Computed values

[DFT (PBE)] LaRuSi in P4/nmm: volume per atom = 22 Å³ per atom; vs expt.: volume = 20.92 Å³/atom (diffraction)
[r2SCAN+rVV10] RaPtI6 in R-3, rhombohedral: volume per atom = 37 Å³ per atom
[DFT (r2SCAN)] MgTa3H5 in Cm, monoclinic: volume per atom = 9 Å³ per atom
[r2SCAN+rVV10] Au12S5Br2 in I-42m, tetragonal: volume per atom = 24 Å³ per atom
[r2SCAN+rVV10] CsPb2InO6 in Immm, orthorhombic: volume per atom = 18 Å³ per atom
[DFT (r2SCAN)] FeTiN2 in R-3m, rhombohedral: volume per atom = 10 Å³ per atom
[r2SCAN+rVV10] K2HgBr4 in P2_1, monoclinic: volume per atom = 34 Å³ per atom
[DFT (r2SCAN)] Ba2Be3O5 in P-3c1, trigonal: volume per atom = 14 Å³ per atom
[r2SCAN+U] MnScF6 in C2/c, monoclinic: volume per atom = 19 Å³ per atom
[r2SCAN+rVV10] monoclinic FeNbO4 in P2/c: volume per atom = 11 Å³ per atom; vs expt.: volume = 10.82 Å³/atom (diffraction)
[DFT (r2SCAN)] Fe7As in C2/m, monoclinic: volume per atom = 12 Å³ per atom
[DFT (PBE)] Nb2Re2N3 in P6_3/mmc, hexagonal: volume per atom = 11 Å³ per atom
[r2SCAN+U] CoICl in Cc, monoclinic: volume per atom = 34 Å³ per atom
[r2SCAN+rVV10] Al3H9S2O15 in R3m, rhombohedral: volume per atom = 8 Å³ per atom
[DFT (PBEsol)] Zr8CuCd in P4/mmm, tetragonal: volume per atom = 21 Å³ per atom
[DFT (r2SCAN)] manganite (MnO(OH)): volume per atom = 8 Å³ per atom; vs expt.: volume = 8.45 Å³/atom (diffraction)
[HSEsol] KLaSiS4 in P21: volume per atom = 26 Å³ per atom
[DFT (r2SCAN)] palmierite-type Ba3Nb2O8: volume per atom = 17 Å³ per atom; vs expt.: volume = 17.29 Å³/atom (diffraction)
[r2SCAN+rVV10] Li2MgSiSe4 in Pmn2_1, orthorhombic: volume per atom = 23 Å³ per atom
[DFT (r2SCAN)] Co2Rh4GaAl in R-3m, rhombohedral: volume per atom = 13 Å³ per atom
[DFT (PBE)] SnF3 in R-3, rhombohedral: volume per atom = 20 Å³ per atom
[r2SCAN+rVV10] KCaP in F-43m, cubic: volume per atom = 30 Å³ per atom
[DFT (r2SCAN)] NbMoFeB2 in Cmmm, orthorhombic: volume per atom = 11 Å³ per atom
[DFT (r2SCAN)] CsCrF4 in P-62m: volume per atom = 17 Å³ per atom; vs expt.: volume = 17.28 Å³/atom (293 K, diffraction)